* LaC<sub>8</sub> (P6/mmm): GGA-PBEsol ΔH<sub>f</sub> -0.11 eV per atom
* (10-10) Ni<sub>3</sub>Cu<sub>5</sub>In<sub>4</sub> surface (P-3m1), 7.4 Å thick film: r²SCAN density of electronic states g(E) within roughly 0.2 eV on either side of the Fermi level 0.542 states/eV per atom
* TiCo (Pm-3m), manganese-for-titanium substitution, 1 in every 16 substituted: GGA-PBEsol a 2.934 angstrom, ⟨d⟩ from the doped site to its 8 NNs 2.548 angstrom, relative change in mean atomic volume -0.652 %
* stannite CZGeS (No. 121), Co on the Ge site (CoGe), 1 out of 4: HSE (remark: doubtful: the moment doesn't fit the electron count, so bands are partly filled on this k-mesh) calculated max. energy gap near E<sub>F</sub> 1.411 eV, calculated energy gap between occupied and unoccupied states 0.000 eV, total spin moment m<sub>s</sub> of the cell 2.75 Bohr magnetons, largest local magnetic moment (spin contribution) 2.384 Bohr magnetons [experiment: undoped Cu2ZnGeS4 (stannite, I-42m): band gap = 2.25 eV (300 K, direct)]
* (110) monoclinic fergusonite LuNbO<sub>4</sub> surface, 9.3 Å thick film: r2SCAN+D3(BJ) EA 1.79 eV
* Sr3SiO5 (P4/ncc), Ge substituting for O (4-fold site), 1 in 20: r²SCAN substitution energy 8.53 eV
* Y<sub>2</sub>PTe (R-3m), arsenic-for-phosphorus substitution, dopant: As, 14.3%: r²SCAN density of electronic states g(E) within roughly 0.4 eV on either side of the Fermi level 0.351 states/eV per atom
* ScCr<sub>2</sub>Ga<sub>4</sub> (I4/mmm): DFT-LDA (remark: doubtful: it includes the strain energy of another functional's geometry) ΔH<sub>f</sub> -0.30 eV per atom
* Ga<sub>8</sub>Al<sub>2</sub>N<sub>4</sub>As<sub>3</sub>P<sub>3</sub> (Pm): mBEEF (remark: doubtful: it includes the strain energy of another functional's geometry) ΔH<sub>mix</sub> relative to Ga<sub>4</sub>AlN<sub>2</sub>P<sub>3</sub> (R3m) and Ga<sub>4</sub>AlN<sub>2</sub>As<sub>3</sub> (R3m) 3.903 meV/atom
* (0001) MnIr<sub>2</sub>Al<sub>4</sub> surface (R-3m), 13.4 Å thick film: r²SCAN average nearest-neighbor distance 2.507 angstrom, film thickness t from the outermost nuclear positions 11.76 angstrom, minimum atomic pair distance r<sub>min</sub> 2.470 angstrom
* InBiO<sub>4</sub> (Cmmm), nitrogen-for-oxygen substitution (next to 2 Bi and 1 In), 1 in every 16 substituted: r²SCAN calculated energy gap between occupied and unoccupied states 0.000 eV
* (001) AgBO<sub>2</sub> surface (C2/c), 7.6 Å thick film: HSE calculated min. direct gap 3.759 eV
* Mg3N2 (Ia-3), Br substituting for N (site 2 of 2), 1 in 16: HSE (remark: doubtful: the moment doesn't fit the electron count, so bands are partly filled on this k-mesh) calculated max. energy gap near E<sub>F</sub> 1.731 eV, calculated energy gap between occupied and unoccupied states 0.000 eV, total spin moment m<sub>s</sub> of the cell 1.25 Bohr magnetons, largest local magnetic moment (spin contribution) 0.031 Bohr magnetons [experiment: undoped Mg3N2 (Ia-3): band gap = 2.8 eV]
* BaPdP (P213), neutral C interstitial, 24-atom cell, from the pure elements: r2SCAN-L (remark: doubtful: it includes the strain energy of another functional's geometry) defect formation enthalpy ΔH<sub>f</sub> 2.50 eV
* MgCuSb (P63mc), (10-10) surface, 11.2 Å film: HSE workfunction 4.47 eV
* Mg2FeTaO6 (R3), Cl substituting for O (site 1 of 2), 2.38% Cl: r²SCAN (remark: not the ground state) a 5.164 angstrom, unit cell dimension c 14.01 angstrom, ⟨d⟩ from the doped site to its 4 NNs 2.395 angstrom, relative change in mean atomic volume 2.089 %
* Ruddlesden–Popper Sr<sub>4</sub>Cr<sub>3</sub>O<sub>10</sub>, sulfur-for-oxygen substitution (site 4 of 4), dopant: S, 10%: r²SCAN (remark: not the ground state) a 3.843 angstrom, unit cell dimension c 31.02 angstrom, ⟨d⟩ from the doped site to its 2 NNs 2.253 angstrom, relative change in mean atomic volume 13.73 %
* Ti<sub>6</sub>InBi (Amm2), neutral bismuth vacancy, 32-atom supercell: HISS (remark: doubtful: the average over energy may be far from the value at the Fermi level itself, and can even change the other way) density of electronic states g(E) within roughly 0.4 eV on either side of the Fermi level 0.751 states/eV per atom
* Ca<sub>2</sub>LaAl<sub>9</sub> (C2/m), neutral lanthanum self-interstitial, 36-site supercell, all Δμ = 0 relative to the elemental phases: GAM (remark: doubtful: it includes the strain energy of another functional's geometry) defect formation enthalpy ΔH<sub>f</sub> 1.74 eV
* WPt<sub>9</sub>In<sub>2</sub> (P4/mmm), zinc-for-platinum substitution (site 1 of 4), dopant: Zn, 5.56%: r²SCAN density of electronic states g(E) within roughly 0.4 eV on either side of the Fermi level 0.490 states/eV per atom
* Sc<sub>4</sub>RuAg (P4/mmm), platinum-for-ruthenium substitution, 1 in every 4 substituted: r2SCAN+SOC substitution energy -1.00 eV
* Hf3Ti2Se10 (C2/m), sheet, 1 layer: HSE06+D3 IP 5.78 eV
* Sr<sub>2</sub>CaSnTe<sub>4</sub> (P2/m), lead-for-tin substitution, 1 in every 4 substituted: r²SCAN substitution energy -0.62 eV
* RaF2 (Fm-3m), (110) surface, 9.0 Å film: r2SCAN+SOC surface energy γ 0.44 J/m²
* (110) AcSCl surface (F-43m), 12.3 Å thick film: GGA-PBEsol EA 1.81 eV
* (10-11) Mn<sub>3</sub>Ge surface (P6<sub>3</sub>/mmc), 6.0 Å thick film: HISS density of electronic states g(E) within roughly 0.2 eV on either side of the Fermi level 0.317 states/eV per atom, near-E<sub>F</sub> spin polarization 1.07 %, largest local magnetic moment (spin contribution) 4.068 Bohr magnetons
* (100) Mg<sub>4</sub>NiO<sub>5</sub> surface (C2/m), 8.6 Å thick film: rigid-ion Morse (force field) surface energy γ 2.87 J/m²
* Sc4TaP3N2 (Imm2): DFT-LDA calculated E<sub>gap</sub> 0.00 eV
* (100) Sc<sub>4</sub>SbTe<sub>3</sub> surface (I4/mmm), 11.6 Å thick film: HSE calculated E<sub>gap</sub> 0.00 eV
* Ca<sub>4</sub>AgAuCu<sub>8</sub>As<sub>6</sub> (I-42m): GGA-PBEsol mean atomic volume 17.3 A^3/atom
* Ga<sub>3</sub>AlPAs<sub>3</sub> (Pmm2), neutral antisite gallium on the phosphorus sublattice, 32-site supercell, all Δμ = 0 relative to the elemental phases: GGA-PBEsol defect formation enthalpy ΔH<sub>f</sub> 2.72 eV
* Ti2FePt (P4/mmm): r²SCAN density of electronic states g(E) within roughly 0.2 eV on either side of the Fermi level 0.823 states/eV per atom, average band velocity magnitude at E<sub>F</sub> 2.696 10⁵ m/s